Task: estimate the PW91 result for Au₂Sb (P4/nmm).
Answer: average DOS within approximately ±0.2 eV of the Fermi level 0.440 states/eV per atom

Task: estimate the DFT-PBE result for CsCl-type RuSi (-3% uniaxial strain along [110], other dimensions held) (remark: without LO-TO splitting).
Answer: top zone-centre optical mode 283 cm⁻¹

Task: estimate the PW91 result for MgGePAs (R3m).
Answer: average DOS within approximately ±0.2 eV of the Fermi level 0.347 states/eV per atom and average band velocity magnitude at EF 3.230 10⁵ m/s

Q: What does PW91 give for Ru₂Ge₃ (P4̄c2) (+1.5% biaxial strain in the (001) plane) (remark: doubtful: the gap is so narrow that the bands may be inverted)?
A: The electron band mass is 1.99 m₀.

Task: estimate the DFT-PBE result for a freestanding sheet of PtHfS₂Te₂ (+1.5% uniaxial strain along a shortest lattice vector).
Answer: E_strain 1.622 meV per atom and uniaxial stress (tension positive) 0.843 N/m

Q: What does DFT-PBE give for Ge₅STe₄ (I4/mmm)?
A: The volume per atom is 25.9 A^3/atom.

Task: estimate the DFT-PBEsol result for HfZr3Se8 (P-43m).
Answer: volume per atom 23.2 A^3/atom

Task: estimate the revTPSS result for PdCoFe (P3m1) (+2% uniaxial strain along [0001]).
Answer: magnetization M 1.60 μB/atom

Q: What does PET-OMat-S (machine-learned potential) give for Mo₆C₅ (C2/m)?
A: The heat of formation is 0.00 eV per atom.

Q: What does DFT-PBE give for Na₆Cl₅Br (Cmmm) (-0.5% biaxial strain in the (010) plane)?
A: The static relative permittivity is 6.6.

Task: estimate the DFT (LDA) result for Li₂N₂S₃O₃ (C2) (+1% uniaxial strain along [100]) (remark: doubtful).
Answer: directionally averaged hole effective mass (harmonic mean) 1.882 m₀

Q: What does DFT-PBE give for Dy2Co7B3 (P6/mmm)?
A: The heat of formation is -0.41 eV per atom.

Task: estimate the GFN1-xTB (tight binding) result for Ga3Al2PAs4 (R3m) (-1% uniaxial strain along [0001]).
Answer: volume per atom 22.6 A^3/atom

Q: What does DFT-PBEsol give for ZnHgMg₂O₄ (P4mm)?
A: The min. optical phonon freq. at Γ (imag. as negative) is 42.37 cm⁻¹.

As measured, unstrained GaP (zincblende, F-43m) has an electron mass of 0.35 m_e.
Q: What does DFT (LDA) give for GaP (+2% uniaxial strain along [110])?
A: The electron band mass is 0.31 m₀.

Q: What does hybrid DFT (HSE06) give for PbSi7C8 (P3m1) (at 10 GPa) (remark: doubtful: the step to a band edge, which was taken from another method's bands, may not hold here)?
A: The calculated lowest direct bandgap is 1.688 eV.

When Ga3InN4 (alloy, P63mc) is measured, the band gap is 2.55 eV (film, 105 nm, 295 K, optical transmission).
Task: estimate the TPSS result for Ga₃InN₄ (P3m1).
Answer: calculated band gap 0.52 eV

Q: What does DFT-PBE give for NbTiSi₄ (Amm2)?
A: The heat of formation is -0.48 eV per atom.

Q: What does DFT-PBEsol give for RhCo (P-6m2)?
A: The D(EF) is 1.153 states/eV per atom, the average band velocity magnitude at EF is 3.562 10⁵ m/s, the spin polarization around the Fermi energy is -7.07 %, the isotropic shear modulus μ (Hill approximation) is 126.3 GPa, the VRH-averaged elastic modulus E is 323.1 GPa and the elastic constant C11 is 437.5 GPa.

Task: estimate the WC result for cubic TiSrO₃ (remark: doubtful).
Answer: directionally averaged hole effective mass (harmonic mean) 1.160 m₀

Q: What does MACE-MPA-0 (machine-learned potential) give for Ba₂CsAsCl₂ (P6̄m2) (+2.25% uniaxial strain along [11-20])?
A: The E_strain is 1.805 meV per atom and the uniaxial stress (tension positive) is 0.643 GPa.

Q: What does PET-OMat-S+D3(BJ) (machine-learned potential) give for AgLiSe (P2₁) (+1.5% biaxial strain in the (001) plane)?
A: The volume per atom is 17.9 A^3/atom.

Q: What does DFT-PBEsol give for WGe (P6̄m2) (remark: without LO-TO splitting)?
A: The top zone-centre optical mode is 285 cm⁻¹.

Q: What does DFT-PBE give for CuAgCl₂ (R3m) (at 3 GPa) (remark: without LO-TO splitting)?
A: The top zone-centre optical mode is 277 cm⁻¹.

Q: What does DFT-PBEsol give for Cd2HfZrO6 (Fm-3m)?
A: The heat of formation is -2.18 eV per atom.

Task: estimate the CHGNet 0.3.0 (machine-learned potential) result for NbFeBa₂O₆ (P4/mmm) (-0.8% biaxial strain in the (110) plane).
Answer: volume per atom 13.9 A^3/atom

Q: What does DFT-PBEsol give for a sheet of MnFeP2Se6?
A: The largest atomic spin magnetic moment is 3.902 μ_B.

Q: What does DFT (r2SCAN) give for WTiO₅ (Pm) (-2% biaxial strain in the (001) plane)?
A: The calculated band gap is 1.68 eV.

Task: estimate the DFT-PBEsol result for TiSO₅ (Pnma) (-1.6% biaxial strain in the (001) plane).
Answer: E_strain 4.500 meV per atom and average of the two in-plane principal stresses (tension taken as positive) -3.027 GPa

Task: estimate the PET-OMat-S (machine-learned potential) result for SiSn (F-43m).
Answer: E − E(Cm) 16.96 meV per atom

Q: What does WC give for Sn₂SSe (P3m1) (on the lattice of Pb2SSe)?
A: The average DOS within approximately ±0.2 eV of the Fermi level is 0.094 states/eV per atom.

Q: What does DFT (r2SCAN) give for MgZnSi2As4 (I-4) (-2.4% uniaxial strain along [110])?
A: The directionally averaged hole effective mass (harmonic mean) is 0.237 m₀, the E_strain is 4.123 meV per atom and the uniaxial stress (tension positive) is -2.463 GPa.